Compound & Space group & Case & Functional & Calculated band gap [eV] & experimental value \\
\hline
CuMo5NbPt & Pmm2 & - & r2SCAN+SOC & 0.00 & - \\
ordered PbS0.25Se0.5Te0.25 & R3m & - & PBE0 & 1.43 & - \\
AlAgCu2 & P4mm & - & optB86b-vdW & 0.00 & - \\
HfNi5 & F-43m & - & HSE06 & 0.00 & - \\
MgZn3Te4 & Pm & - & HSE06 & 2.26 & MgZn3Te4 (alloy, F-43m): band gap = 2.4 eV (UV-vis-NIR transmittance) \\
B2BaHfO6 & R-3 & - & r2SCAN & 5.41 & - \\
AlN5Sc2Y2 & R3m & ε_[1-100] = +2%, uniaxial & EV93 & 0.37 & - \\
ordered NiMo0.5W0.5Ge2Si2 & C222 & in the unit cell of Ti2MoWGe4Si4 & LDA & 0.00 & - \\
Rb2S4ScY & P-3m1 & - & PBEsol & 1.90 & - \\
As2BaHfO8 & C2/m & - & mBJ & 6.06 & - \\
α-O5V2 & Pmmn & (001)-plane biaxial strain: +1%, cell clamped out of plane & PBE0 & 4.12 & unstrained O5V2 (orthorhombic layered (Pmmn)): optical gap = 2.38 eV (optical reflectance) \\
alpha-AgGaO2 & - & - & evGW@r2SCAN & 2.36 & optical gap = 2.4 eV (powder, optical onset) \\
SBr & Aea2 & at 4 GPa & HSE06+D3 & 2.70 & - \\
F4Si & I-43m & external pressure of 6 GPa & MN12-L & 9.03 & - \\
BeGe2N4Zn & I-4 & - & revPBE0 & 4.52 & - \\
MgO4W & I41/a & - & r2SCAN & 3.45 & MgO4W (P2/c): band gap = 4.95 eV (77 K, excitation threshold of thermally stimulated luminescence) \\
ordered Ta0.5Nb0.5WC & P3m1 & - & HSEsol & 0.00 & - \\
GaBNSb & Pmc21 & - & HSE06 & 0.00 & - \\
O5Ta2 & Pmmn & (001) in-plane biaxial strain of -3% & r2SCAN & 3.37 & unstrained O5Ta2 (phase not stated): band gap = 3.9 eV \\
AlHfIrRu & F-43m & ε_[111] = +2%, uniaxial & HSE06 & 0.50 & - \\
RbPSe3 & Immm & on the lattice of RbPS3 & r2SCAN & 0.86 & - \\
IrRuS6Sr & P312 & - & HSE06 & 0.00 & - \\
S3TeVW & P3m1 & - & HSE06+D3(BJ) & 0.00 & - \\
AlO3Sc & P21/m & - & r2SCANh & 6.49 & - \\